Ge4S3Se5 (C2) (+1% biaxial strain parallel to (001)) was studied in LDA, where its strain energy per atom equals 0.905 meV/atom and its average in-plane stress (tensile positive) equals 0.640 GPa.

Within r2SCAN, Zn2PbN2 (P2/m) is found to have a crystallographic density D_x of 8.157 g cm⁻³, an average nearest-neighbor distance ⟨d_NN⟩ of 2.103 Å, a lattice parameter a of 4.111 Å, a b-axis lattice constant of 3.333 Å, a unit cell dimension c of 5.667 Å and a cell angle beta (conventional cell) of 106.4 degrees.

NiPdGeSi (Pm) (under 6 GPa pressure) was studied in r2SCAN, where its electronic DOS in a window of about ±0.4 eV centered on the Fermi energy equals 0.258 states/eV per atom.

Pd5La (P6/mmm) (+1.5% biaxial strain parallel to (0001)) was studied in r2SCAN, where its lattice parameter a equals 5.428 Å, its unit cell dimension c equals 4.413 Å, its crystallographic density D_x equals 9.895 g cm⁻³, its average nearest-neighbor distance ⟨d_NN⟩ equals 2.778 Å, its minimum first-shell distance around Pd equals 2.706 Å and its distance from palladium to the furthest atom in its first coordination sphere equals 2.714 Å. Experimentally, unstrained Pd5La (P6/mmm) has a = 5.3, c = 4.431 Å (diffraction).

Within PBE, Zn2Hg3S3Se2 (Cm) is found to have a heat of formation of -0.42 eV/atom.

TiSr2N2Br2 (I4/mmm) (-0.8% axial strain in the [001] direction) was studied in PET-OMAD-S (machine-learned potential), where its mean atomic volume equals 19.5 Å3/atom.

Ni3AgCuIn (P-6m2) (at 10 GPa) was studied in PBEsol, where its calculated band gap E_g equals 0.00 eV.

CdPb3SSe3 (R3m) (+1% biaxial strain parallel to (0001)) was studied in HSE06, where its calculated lowest direct band-gap energy E_dir equals 0.884 eV.